Task: estimate the optB88-vdW result for KAuBr3 (C2/m) (remark: doubtful).
Answer: hole effective mass (harmonic mean over directions) 0.741 mₑ

Task: estimate the MACE-MPA-0+D3(BJ) (machine-learned potential) result for Sr2PdO4 (Pbam).
Answer: mean atomic volume 14.1 Å³ per atom

Q: What does HISS give for the BaCu2HfSe4(001) surface (I222) (8.5 Å slab)?
A: The electron affinity (EA) is 2.93 eV.

Q: What does r2SCAN give for the (100) surface of AgSbS2 (P4mm) (5.5 Å film)?
A: The average nearest-neighbour interatomic distance is 2.459 Å, the slab thickness between the outermost nuclei is 3.149 Å and the separation of the closest pair of atoms is 2.375 Å.

Q: What does HISS give for the alpha2-trititanium aluminide(10-11) surface (10.1 Å slab)?
A: The work function φ is 3.94 eV.

Q: What does PBEsol give for SnGe3Si9C (Cm)?
A: The bulk modulus K is 87 GPa.

Q: What does PBEsol give for the Sc2Ni6B(111) surface (Fm-3m) (4.3 Å slab)?
A: The DOS within ~0.2 eV of EF is 0.430 states/eV per atom.

Q: What does LDA give for S_O in Ti3Cu3O (Fd-3m) (1/4 substitution) (remark: doubtful: the average over energy may be far from the value at the Fermi level itself, and can even change the other way)?
A: The DOS within ~0.4 eV of EF is 0.938 states/eV per atom.

Task: estimate the PET-OMat-S (machine-learned potential) result for TiRu3Al2 (P-3m1).
Answer: lowest zone-centre optic mode frequency (negative when imaginary) 148.3 cm^-1

Q: What does r2SCAN give for ordered Zr0.5Ti1.5VC3 (C2/m)?
A: The formation energy from the elements is -0.83 eV per atom.

Q: What does SevenNet-0 (machine-learned potential) give for C substituting for N (next to 2 Ta, 3 Ti and 1 Zr) in ZrTi2TaN4 (P2/m) (1 in 16)?
A: The substitutional energy is 1.05 eV.

Task: estimate the vdW-DF2 result for the NiCu5(010) surface (Amm2) (6.3 Å slab).
Answer: work function φ 4.84 eV

Task: estimate the r2SCAN+SOC result for C substituting for B in Ba2AgB2O6 (C2/m) (1 in 6) (remark: doubtful: the average over energy may be far from the value at the Fermi level itself, and can even change the other way).
Answer: DOS within ~0.4 eV of EF 0.119 states/eV per atom

Task: estimate the HSE06 result for FePbO3 (R-3) (remark: doubtful: the run may have ended in a false, metastable or unconverged electronic or spin state).
Answer: maximum site-projected spin moment 2.129 μ_B
As measured, FePbO3 (charge-ordered orthorhombic perovskite superstructure, Cmcm) has an ordered moment of 3.8 μB (for Fe, 2 K, neutron powder diffraction).

Q: What does PBEsol give for La_Sr in Sr3Pt (P312) (1/18 substitution)?
A: The substitutional energy is 0.14 eV.

Q: What does PBEsol give for the TiCoNiZn(100) surface (I-4m2) (5.8 Å slab)?
A: The DOS within ~0.2 eV of EF is 1.033 states/eV per atom.

Task: estimate the HSE06 result for the (010) surface of BaPd2Al5 (Immm) (14.6 Å film).
Answer: DOS within ~0.2 eV of EF 0.298 states/eV per atom

Q: What does r2SCAN+D3(BJ) give for HfZr2CN2 (I4/mmm)?
A: The formation energy from the elements is -1.76 eV per atom.

Q: What does MACE-MPA-0 (machine-learned potential) give for neutral H_i in Gd5Sb3 (P63/mcm) (Gd-rich case, periodic cell with 32 atoms)?
A: The formation energy E_f is -0.85 eV.

Task: estimate the r2SCAN+rVV10 result for Sb_Al in Co2AlSi2 (P-3m1) (1/6 substitution) (remark: doubtful: it includes the strain energy of another functional's geometry).
Answer: substitutional energy 2.49 eV

Task: estimate the PBEsol result for a (110) film of RuPtP (about 8 Å thick, with Ir for the outermost Pt).
Answer: average nearest-neighbour interatomic distance 2.347 Å, geometric thickness (center to center of the outermost atoms) 5.843 Å and nearest-neighbour distance from a substitution site to the rest of the slab 2.314 Å

Q: What does PBEsol give for neutral antisite vanadium on the Mo sublattice in a sheet of MoVS4 (relative to the pure elements, supercell of 36 atoms)?
A: The formation energy E_f is 0.00 eV.

Q: What does r2SCAN give for KNa2H3Cl6 (C2/m) (remark: doubtful)?
A: The hole effective mass (harmonic mean over directions) is 1.360 mₑ.

Q: What does PBEsol give for Y_Sc in Sc2IrCo (P4/mmm) (1/16 substitution)?
A: The DOS within ~0.4 eV of EF is 0.425 states/eV per atom, the spin polarisation of the electronic states near the Fermi level is 11.78 %, the net μ_spin per cell is 1.759 μ_B and the maximum site-projected spin moment is 0.398 μ_B.